Calculated properties

* Ce-doped {Ca8Y4}[Mg4Al2Sc2](Si12)O48: VASP (PBE) host lattice constant 12.157 Å, emission energy Eem 2.314 eV, vibrational width (T = 300 K) 230 meV
* BaIr2 (space group Fd-3m), (111) surface: r²SCAN electron work function 1.78 eV
* NaNi2MnO6 (space group C2): r²SCAN formation energy -1.49 eV atom⁻¹
* HoHfN2 (space group P4/mmm), (110) surface: RPBE activation barrier Ea for N2(ads) dissociation calculated with the RPBE functional 2.84 eV, dissociative adsorption barrier of gas-phase N2 (RPBE) 2.56 eV, RPBE energy of the N2 dissociation transition state relative to the gas-phase molecule and clean surface 2.56 eV, non-dissociative N2 adsorption energy with the RPBE functional -0.28 eV
* InAs (ε = +1.7%): HSE with spin-orbit coupling, exact exchange interpolated by composition min(EX, EL) − EΓ 1.21 eV
* rhombohedral ScRh4In4 (space group R-3m), (0001) slab: BEEF-vdW, on RPBE's structures adsorption energy ΔE_H calculated with the BEEF-vdW functional -0.08 eV, E_ads of CH3 (BEEF-vdW) 0.80 eV, BEEF-vdW adsorption energy difference E_ads(H) − E_ads(CH3) -0.88 eV
* TlAl2PS2 (space group P-4m2): rev-vdW-DF2 formation energy -0.81 eV atom⁻¹
* CuBr-based alloy (CuI fraction: 10%, dopant: Li, doping level: 10^16.5/cm³, growth temp.: 190 °C, anion share: 1): HSE (33% exact exchange) with PBEsol spin-orbit shift acceptor depth 0.229 eV
* cubic lanthanum hexaboride (space group Pm-3m): r²SCAN density 4.73 g/cm³, energy above the convex hull of competing phases -183 meV per atom, cohesion energy 6.50 eV atom⁻¹, DOS at the Fermi level 0.11 per eV per atom [experiment: density = 4.61 g/cm³ (288 K), cohesive energy = 6.249 eV per atom (atomisation enthalpy at 298 K, laser-induced fluorescence)]
* monoclinic AgPo2Br (space group P21/c): r²SCAN+rVV10 formation energy -0.20 eV atom⁻¹
* hexagonal ScInS2 (space group P63/mmc): r²SCAN+rVV10 theoretical band gap 0.60 eV
* monoclinic Ti5Ta2C2N6 (space group C2/m): r²SCAN density 7.54 g/cm³, energy above the convex hull of competing phases 76 meV per atom, cohesion energy 7.04 eV atom⁻¹, DOS at the Fermi level 0.28 per eV per atom
* Tl-doped SnS (10^18.75 cm⁻³) grown at 300 °C with an anion share of 1: VASP (PBEsol with hybrid band edges) (remark: an upper limit) log10 of the number of compensating elementary charges per cm³ 12
* reidite-type hafnium silicate: r²SCAN+rVV10 elastic shear modulus 126 GPa, Young's modulus 327 GPa [experiment: HfSiO4 (I41/amd): Young's modulus = 297 GPa (powder, nanoindentation)]
* KNa2 (space group P63/mmc): r²SCAN net magnetic moment μ 0.00 μB/atom
* A15 Nb3Pt (space group Pm-3n): r²SCAN average volume per atom 17.3 Å^3/atom [experiment: volume = 17.13 Å³/atom (diffraction)]
* monoclinic Zr4Te3 (space group C2/m), (101) slab: r²SCAN+rVV10 electron work function 3.75 eV
* +1% strained Pt3Sn/Ru(0001) surface at 150 °C: RPBE energies in a Boltzmann average over cells with 0 to 3 CO surface coverage of adsorbed CO 0.00 ML
* trigonal TiRe4OsN2 (space group P-3m1), compare: mixture: RPBE against the same mixture E_RPBE(compound) − E_RPBE(competing-phase mixture) 64 meV per atom
* hexagonal zirconium monotelluride (space group P-6m2), (20-21) slab: GGA-PBE surface energy per unit area 1.12 J/m^2
* monoclinic calcium orthovanadate (space group C2/c): r²SCAN net magnetic moment μ 0.00 μB/atom
* vacancy-ordered double perovskite cesium zirconium bromide (space group Fm-3m): rev-vdW-DF2 theoretical band gap 2.67 eV [experiment: Cs2ZrBr6 (Fm-3m): optical gap = 3.76 eV (nanostructure, UV-visible absorption onset)]
* ScCu2P2 (space group P-3m1), (01-11) surface: BEEF-vdW, on RPBE's structures E_ads of CH3 (BEEF-vdW) 0.52 eV
* Pt3Sn/Re/Pd(111) under +0.8% strain at 150 °C: VASP (RPBE) mean d-band energy -2.69 eV, lowest energy of exchange with the subsurface layer 0.42 eV, ΔE for CO adsorption -0.811 eV, atop M–CO stretch frequency 427 cm-1, C–O stretching frequency of atop CO 2054 cm-1
* orthorhombic Y5Ni2Pb (space group Pmmn): r²SCAN average volume per atom 25.7 Å^3/atom
* delafossite silver cobalt oxide (space group R-3m): r²SCAN net magnetic moment μ 0.00 μB/atom
* TiGeSb (space group P4/nmm), (001) surface: r²SCAN surface energy per unit area 0.89 J/m^2
* tetragonal Pb2LaO3I (space group P4/nmm): HSE06+D3 theoretical direct band gap 2.43 eV, density 8.14 g/cm³, energy above the convex hull of competing phases 33 meV per atom
* orthorhombic Er2NiSn6 (space group Amm2): r²SCAN (remark: 4f moments left out) net magnetic moment μ 0.00 μB/atom
* monoclinic BPSe2S2 (space group C2): G₀W₀@r²SCAN min. Eg^dir (G0W0, r2SCAN start) 3.05 eV, smallest vertical gap minus band gap by single-shot GW on r2SCAN orbitals 0.08 eV
* orthorhombic PtIrCl8 (space group C222): r²SCAN+rVV10 net magnetic moment μ 0.00 μB/atom
* Pd/Pt(111) (ε = −1.7%, T = 50 °C): VASP (RPBE) lowest energy of exchange with the subsurface layer -0.07 eV, ΔE for CO adsorption -1.40 eV, atop M–CO stretch frequency 442 cm-1, C–O stretching frequency of atop CO 2068 cm-1